Computed values

Nb by PET-OMat-S (machine-learned potential) => mean atomic volume 18.3 A^3/atom; vs measured: volume 18.56 Å³/atom (diffraction)
ordered CuIn₀.₅Al₀.₅Se₂ [P3̄m1] by r²SCAN+D3(BJ) => mean atomic volume 23.7 A^3/atom
CdZnO2 [Pmc21] by MACE-MPA-0 (machine-learned potential) => mean atomic volume 14.5 A^3/atom
ordered RuCl₁.₅Br₁.₅ [Amm2], +0.8% (001) biaxial strain by rVV10 => mean atomic volume 24.8 A^3/atom
Sc3AlN4 [P2/c] by MACE-MPA-0 (machine-learned potential) => mean atomic volume 10.8 A^3/atom
Mn2SSe [P4mm] by DFT-LDA => mean atomic volume 16.5 A^3/atom
Ir₂NiSi₆ [I4/mmm] by r2SCAN meta-GGA => mean atomic volume 14.5 A^3/atom
Pb₃Se₂Te [C2/m], ordered, space group C2/m by DFT (PBEsol) => mean atomic volume 29.9 A^3/atom
hübnerite (MnWO₄), +3% (100) biaxial strain by DFT (PBEsol) => mean atomic volume 11.6 A^3/atom; vs measured: unstrained MnWO4 (P2/c): volume 11.53 Å³/atom (diffraction)
pyrite-type CdSe₂ [Pa3̄] by MACE-MPA-0+D3(BJ) (machine-learned potential) => mean atomic volume 24.6 A^3/atom
Cs₂InBiF₆ [Fm3̄m] by DFT (PBEsol) => mean atomic volume 22.8 A^3/atom
ordered W₀.₅Mo₀.₅SSe [P6̄m2], +1% (0001) biaxial strain by GFN1-xTB (tight binding) (remark: doubtful: it relaxed to a cell whose proportions differ from the given one's by over 8%) => mean atomic volume 18.5 A^3/atom
zincblende BeSe, uniaxial strain ∥ [110]: -1% by DFT-LDA => mean atomic volume 16.4 A^3/atom
ScCuS₂ [P3m1] by RPBE => mean atomic volume 19.1 A^3/atom; vs measured: volume 18.40 Å³/atom (diffraction)
InP, -0.5% (001) biaxial strain by PBEsol+D3(BJ) => mean atomic volume 25.1 A^3/atom; vs measured: unstrained InP (F-43m): volume 25.27 Å³/atom (diffraction)
cuprite Cu₂O, +0.8% (110) biaxial strain by PET-MAD-S 1.6 (machine-learned potential) => mean atomic volume 12.7 A^3/atom; vs measured: unstrained Cu2O (Pn-3m): volume 12.97 Å³/atom (diffraction)